Computed values

We ran PBEsol on In2AuSb3 (space group Cm) (ordered Cm structure) and found that its average volume per atom is 32.5 Å3/atom.

We ran r2SCAN on Ba2YNbO6 (barium yttrium niobate) (space group Fm-3m) (+5.4% shear, axes [110] and [001]) and found that its computed E_g^dir is 3.511 eV. In the lab, unstrained Ba2YNbO6 (Fm-3m) shows a band gap of 3.8 eV (powder, diffuse reflectance).

We ran PBE+D3(BJ) on Ti2SSe3 (space group P3m1) and found that its E_f is -1.06 eV atom⁻¹.

We ran GFN1-xTB (tight binding) on PbSi5N8 (space group Pm) (remark: doubtful) and found that its conduction-band effective mass is 1.62 mₑ.

When K2Ni2Si2O7 (space group P-31m) is calculated with r2SCAN, the net magnetization is 0.00 μB per atom.

When La2LuAlO6 (space group R-3) ((0001) in-plane biaxial strain of -0.75%) is calculated with PET-OMat-S (machine-learned potential), the average volume per atom is 12.8 Å3/atom.

We ran r2SCAN on ScGa2N3 (space group P3m1) and found that its G_H is 66.11 GPa, its VRH-averaged elastic modulus E is 175.7 GPa, its elastic constant C11 is 299.8 GPa, its elastic constant C12 is 115.7 GPa and its elastic constant C13 is 93.68 GPa.

When NbTi3Si2Ge2 (space group Pmmm) (uniaxial strain ∥ [001]: +2%, transverse dimensions constant) is calculated with PET-OMAD-S (machine-learned potential), the strain energy per atom is 4.571 meV per atom and the σ (uniaxial, tension positive) is 4.740 GPa.

When SnSiGe2 (space group P3m1) ([1-100] axis strained uniaxially by +1.2%) is calculated with GFN1-xTB (tight binding), the strain energy per atom is 0.513 meV per atom and the σ (uniaxial, tension positive) is 0.702 GPa.

When SrHfO3 (strontium hafnium oxide) (space group Cmcm) is calculated with PBE, the maximum distance from O to its first-shell neighbors is 2.091 Å.

When Hg3S2Se (space group C2) is calculated with PBE+D3, the conduction-band effective mass is 0.66 mₑ.

When Sn2GeSiO8 (space group Cmm2) (+3% biaxial strain in the (010) plane, other dimensions held) is calculated with PBE, the strain energy per atom is 30.75 meV per atom and the average in-plane stress (tensile positive) is 14.26 GPa.

We ran PBE+D3 on Bi2S3 (bismuth sulphide) (space group R-3m) and found that its computed E_g is 0.54 eV. Measurements on Bi2S3 (phase not stated) find a band gap of 1.3 eV (direct, approximate).

We ran PBEsol on Ga2O3 (gallium sesquioxide) (space group R-3) and found that its average volume per atom is 10.2 Å3/atom. In the lab, Ga2O3 (C2/m) shows a volume of 10.44 Å³/atom (273 K, diffraction).

We ran PBE on RuCo3Si4 (space group R3) ((0001) biaxial strain, ε_∥ = +2%, ε_⊥ = 0) and found that its computed E_g is 0.00 eV.

We ran EAM (force field) on PtCuAl2 (space group P-3m1) and found that its average volume per atom is 16.7 Å3/atom.